We ran r2SCAN meta-GGA on the neutral point defect V$_{As}$ (site 5 of 5) in ordered GaP$_{0.375}$As$_{0.625}$ in Cm (32-atom cell) and found that its calculated largest energy gap near the Fermi level is 0.268 eV and its calculated E$_{gap}$ (HOMO-LUMO) is 0.000 eV. When a neutral O vacancy (site 2 of 8) in Cd4Sn5GeO16 in P-1 (52-atom cell) is calculated with HSE06 hybrid DFT, the calculated largest energy gap near the Fermi level is 2.301 eV and the calculated E$_{gap}$ (HOMO-LUMO) is 2.301 eV. When the neutral point defect V$_{In}$ (next to 2 As and 2 P) in ordered InP$_{0.75}$As$_{0.25}$ in Pmm2 (32-atom cell) is calculated with HSE06 hybrid DFT, the calculated largest energy gap near the Fermi level is 0.814 eV and the calculated E$_{gap}$ (HOMO-LUMO) is 0.000 eV. We ran HSE06 hybrid DFT on the neutral point defect V$_{Ra}$ in Ra$_{2}$LaOsO$_{6}$ in Fm$\bar{3}$m (30-atom cell) (remark: not the ground state; doubtful) and found that its calculated largest energy gap near the Fermi level is 0.214 eV. When Cs$_{2}$Hg$_{3}$Ge$_{2}$S$_{8}$ in P$\bar{1}$ is calculated with RS-DDH, the calculated largest energy gap near the Fermi level is 3.377 eV and the calculated E$_{gap}$ (HOMO-LUMO) is 3.377 eV. We ran HSE06+D3(BJ) on Ga5Al3TeSe7 in P3m1 and found that its calculated largest energy gap near the Fermi level is 1.087 eV and its calculated E$_{gap}$ (HOMO-LUMO) is 1.087 eV. When the neutral point defect V$_{N}$ (site 4 of 4) in Y$_{3}$Sc$_{4}$InN$_{8}$ in P$\bar{4}$m2 (32-atom cell) is calculated with r2SCAN meta-GGA, the calculated largest energy gap near the Fermi level is 0.374 eV and the calculated E$_{gap}$ (HOMO-LUMO) is 0.000 eV. We ran HSE06 hybrid DFT on Sn substituting for As (site 4 of 4) in Ga7NP2As4 in P1 (1 in 8) (remark: doubtful: the cells may differ in a second way, such as a distortion that only some of them made, so their differences needn't come from the stated change) and found that its calculated largest energy gap near the Fermi level is 0.520 eV. When MgZn$_{5}$S$_{4}$Se$_{2}$ in P3m1 is calculated with HSE06 hybrid DFT, the calculated largest energy gap near the Fermi level is 2.797 eV and the calculated E$_{gap}$ (HOMO-LUMO) is 2.797 eV. When the neutral point defect Cl$_{Co}$ in a sheet of cobalt trichloride (CoCl$_{3}$) (32-atom cell) is calculated with HSE06+SOC, the calculated largest energy gap near the Fermi level is 1.663 eV, the calculated E$_{gap}$ (HOMO-LUMO) is 1.432 eV, the M$_{tot}$ per cell is 1.999 μ_B, the largest local spin magnetic moment μ$_{spin}$ is 0.479 μ_B and the maximum absolute local orbital moment is 0.011 μ_B. We ran DSH on the point defect Y$_{Hf}$ (site 1 of 2) in Hf$_{3}$GeO$_{8}$ in P2/m (1 in 6) (remark: doubtful) and found that its calculated largest energy gap near the Fermi level is 4.092 eV. We ran r2SCAN meta-GGA on a neutral Ca vacancy in Ca3Y3AgS8 in R-3m (30-atom cell) (remark: doubtful) and found that its calculated largest energy gap near the Fermi level is 0.436 eV. We ran DFT-LDA on the point defect Hf$_{Ti}$ in Ag$_{2}$Cu$_{2}$TiS$_{4}$ in I$\bar{4}$2m (1 in 4) and found that its calculated largest energy gap near the Fermi level is 1.484 eV and its calculated E$_{gap}$ (HOMO-LUMO) is 1.484 eV. When the point defect Se$_{Br}$ (4-fold site) in RbCu$_{2}$Br$_{3}$ in Cmcm (1 in 12) is calculated with r²SCAN+D3(BJ), the calculated largest energy gap near the Fermi level is 1.770 eV and the calculated E$_{gap}$ (HOMO-LUMO) is 0.220 eV. We ran HSE06 hybrid DFT on In substituting for Pb in Cs2PbTe2 in C2/c (1 in 6) and found that its calculated largest energy gap near the Fermi level is 0.826 eV, its calculated E$_{gap}$ (HOMO-LUMO) is 0.579 eV, its M$_{tot}$ per cell is 1 μ_B and its largest local spin magnetic moment μ$_{spin}$ is 0.212 μ_B. When silicon (Si) is calculated with B1WC, the calculated largest energy gap near the Fermi level is 1.385 eV and the calculated E$_{gap}$ (HOMO-LUMO) is 1.385 eV. Measurements on Si (Fd-3m) find a band gap of 1.12 eV (diamond cubic, 300 K, absorptance spectroscopy with Tauc analysis).